At the DFT (r2SCAN) level, Mg2GaSbO6 in R3 shows a calculated density of 5.38 g/cm³, an E_hull (compound itself excluded from the hull) of 28 meV per atom and a cohesive energy of 4.87 eV per atom.

According to DFT (r2SCAN), HfZr2C3 in P-3m1 has a net magnetization of 0.00 μB per atom.

At the DFT (r2SCAN) level, the (331) surface of Ag2TiIn in Fm-3m (remark: perhaps lowered by a distortion) shows a γ_surf of 1.19 J m-2.

At the r2SCAN+rVV10 level, Bi3Te2Se2 in R-3m shows a formation enthalpy of -0.28 eV per atom.

At the HSEsol, of the electrons alone, at long wavelengths level, ordered Ga0.5Al0.5Sb in I-42d shows a n_max − n_min of 0.003 and an index of refraction of 3.399.

According to DFT (r2SCAN), Cu7Ge3(11-2) in C2/m has a γ_surf of 0.84 J m-2.

According to Boltzmann equation in PET-MAD, on a structure that the potential relaxed and DFT didn't, CaLu2O4 in Pnma (temperature: 300, grain: 20) has an off-diagonal fraction κOD/κL at 300 K (phonon Boltzmann transport, MLFF) of 15.00 %, a MLIP-BTE ratio of four-phonon to total scattering for heat-conducting modes at T = 300 K of 11.0 %, a MFP below which phonons contribute 50% of κ_lat at 300 K (ML potential, BTE) of 10.4 nm, a lattice thermal conductivity along the a axis at 300 K from the Boltzmann transport equation with a machine learning interatomic potential of 1.73 W/mK, a κL along b at 300 K (BTE, MLIP) of 5.51 W/mK and a lattice thermal conductivity along [001] at 300 K obtained by solving the BTE with MLIP force constants of 2.02 W/mK.

According to DFT (r2SCAN), ordered Cu3Ta0.5Nb0.5S4 in P-4m2 has a calculated density of 4.58 g/cm³, an E_hull (compound itself excluded from the hull) of 0 meV per atom and a cohesive energy of 4.56 eV per atom.

At the r2SCAN, of the electrons alone, at long wavelengths level, Ag2CdSnSeS3 in Cm shows a n_max − n_min of 0.071 and an index of refraction of 2.723.

According to PBE0, B2 SrS (remark: without LO-TO splitting) has a highest-frequency Γ mode without LO–TO splitting of 123 cm⁻¹. Measurements on SrS (Fm-3m) find a zone-centre TO phonon of 185 cm⁻¹.

At the DFT (r2SCAN) level, cubic Ti3Sb shows a maximum local magnetic moment of 0.59 μ_B, a magnetisation μ0M of 0.42 T, an abs(P(EF)) of 3 % and an E(lowest non-FM order) − E(FM) of 13 meV per magnetic atom.

At the DFT (r2SCAN) level, ZrTe2O8 in C2/c shows a calculated density of 5.71 g/cm³, an E_hull (compound itself excluded from the hull) of 59 meV per atom and a cohesive energy of 4.66 eV per atom.

According to a thermal average over PBEsol's bands (fitted to HSE06's), ordered Hg0.25Cd0.75S in P-43m has a HSE06 conductivity effective mass of electrons of 0.156 m_0.

At the hybrid DFT (HSE06) level, LiBa3Ti5Ta3O21 in Cmc21 shows a computed electronic band gap of 3.86 eV.

According to DFT (r2SCAN), ordered Hf0.5Zr2.5N2 in C2/m has a formation enthalpy of -1.56 eV per atom.

At the Boltzmann equation in r2SCAN+rVV10 level, ZnInAsTe in R3m shows an off-diagonal fraction κOD/κL at 300 K (BTE, r2SCAN) of 0.57 %, a ratio of maximum to minimum directional lattice thermal conductivity at 300 K from the Boltzmann transport equation with the r2SCAN functional of 1.25, a lattice thermal conductivity along the least conductive direction at 300 K (BTE, r2SCAN) of 10.51 W/mK, an average phonon broadening relative to mode frequency at 300 K from the BTE with the r2SCAN functional of 1.57 % and a mean phonon thermal conductivity κph at 300 K calculated using r2SCAN with van der Waals corrections of 12.3 W/mK.

According to DFT-PBEsol, Sr7In3N2(110) in Cmmm has a vacuum work function of 2.80 eV.

According to hybrid DFT (HSE06), chalcopyrite ZnSiAs2 in I-42d has a computed smallest direct gap of 1.79 eV, a computed energy gap including spin-orbit interaction of 1.72 eV, a calculated density of 4.66 g/cm³ and an E_hull (compound itself excluded from the hull) of -92 meV per atom. Experimentally, it has a smallest direct gap of 2.12 eV (chalcopyrite, 300 K, A transition, pseudodirect material), a band gap of 1.74 eV (chalcopyrite, 300 K) and a density of 4.7 g/cm³ (chalcopyrite).

At the G₀W₀@r2SCAN (with r2SCAN's spin-orbit coupling added) level, Ba2La3Ti3NbO15 in P3c1 shows a computed spin-orbit-corrected G0W0 minimum direct gap of 4.92 eV and a smallest vertical gap minus band gap by single-shot GW including spin-orbit effects of 0.00 eV.

According to DFT (r2SCAN), Rh3Te8 in R-3 has a modulus of elasticity in shear of 47 GPa and a tensile modulus of 113 GPa.

According to Boltzmann equation in PBEsol, Ca2Ti3O8 in C2/m (temperature: 300) has a PBEsol-BTE ⟨κ_lat⟩ at 300 K of 2.96 W/mK, a lattice thermal conductivity along the least conductive direction at 300 K (BTE, PBEsol) of 2.58 W/mK, a κL,max/κL,min at 300 K from the PBEsol phonon BTE of 1.32, a mean relative phonon linewidth at 300 K (BTE, PBEsol) of 7.19 % and an interband tunnelling share of κ_lat at 300 K (Boltzmann equation, PBEsol functional) of 26.33 %.

According to a photodiode's simulation (drift-diffusion, with HSE06's gap and AMSET on r2SCAN's bands), ordered Sr0.8Ca0.2O in I4/m (wavelength: 193, thickness: 2000, diameter: 50, bias: 3, gap: HSE06, bands: semilocal) has a photodiode 3 dB bandwidth of 2.79 GHz, a QE (λ = 193 nm) of 100 %, a η × f_3dB of 2.79 GHz and a saturation photocurrent density of 352.2 A/cm².

At the Boltzmann equation in r2SCAN+U, with Mg's mass set to 58.7 level, MgNi4O8 in R-3m (temperature: 300, mass of: Mg, mass: 58.7) (remark: without scattering by spins) shows an orientation-averaged phonon thermal conductivity at 300 K from the Boltzmann transport equation using r²SCAN+U and a modified mass for one element of 26.95 W/mK, a largest eigenvalue of the κl tensor at 300 K (Peierls–Boltzmann equation, r2SCAN+U, mass of one species rescaled) of 34.58 W/mK, a smallest principal value of the lattice thermal conductivity tensor at 300 K from the Boltzmann transport equation with r²SCAN+U and a modified mass for one element of 11.70 W/mK, a max/min anisotropy of κ_lat at 300 K from the r2SCAN+U phonon BTE with mass substitution on one element of 2.96, an average κL without isotope scattering at 300 K (r2SCAN+U BTE, one element's mass changed) of 28.16 W/mK and a κ_lat(300 K) along the a axis from the BTE with r2SCAN+U force constants and mass substitution on one element of 34.58 W/mK.

According to Boltzmann equation in r2SCAN+rVV10, In4SnTe7 in Pmn21 has an off-diagonal fraction κOD/κL at 300 K (BTE, r2SCAN) of 17.10 %, a ratio of maximum to minimum directional lattice thermal conductivity at 300 K from the Boltzmann transport equation with the r2SCAN functional of 1.74, a lattice thermal conductivity along the least conductive direction at 300 K (BTE, r2SCAN) of 0.42 W/mK, an average phonon broadening relative to mode frequency at 300 K from the BTE with the r2SCAN functional of 2.35 % and an average lattice thermal conductivity at 300 K from the Boltzmann transport equation with r2SCAN of 0.53 W/mK.

According to DFT (r2SCAN), SrZrO3 in Pnma has an average volume per atom of 13.9 Å3/atom. In experiments on it, the volume is 13.79 Å³/atom (diffraction).

At the DFT (r2SCAN) level, the (110) surface of Ca3Ni4Si4 in I-43m (no spin) shows a vacuum work function of 2.92 eV.

At the DFT (r2SCAN) level, Sc4C2S in R-3m shows a modulus of elasticity in shear of 63 GPa and a tensile modulus of 155 GPa.

According to DFT (r2SCAN), InPO4(021) in Pnma (remark: perhaps lowered by a distortion) has a γ_surf of 0.81 J m-2.

At the DFT (r2SCAN) level, Tb3Ir3Ga8 in Immm shows an average volume per atom of 17.9 Å3/atom.

At the r2SCAN+rVV10 level, SrGa2S4 in Cccm shows a calculated density of 3.61 g/cm³, an E_hull (compound itself excluded from the hull) of 14 meV per atom and a cohesive energy of 4.27 eV per atom.

According to full matrix elements in PBEsol, on HSE06's bands, AgCd2AlSe4 in I-42m has a μp (full-matrix-element calculation) of 30 cm²/(V s).

At the DFT (r2SCAN) level, the (0001) surface of Sr2(CN2)F2 in P-3m1 shows a γ_surf of 0.44 J m-2.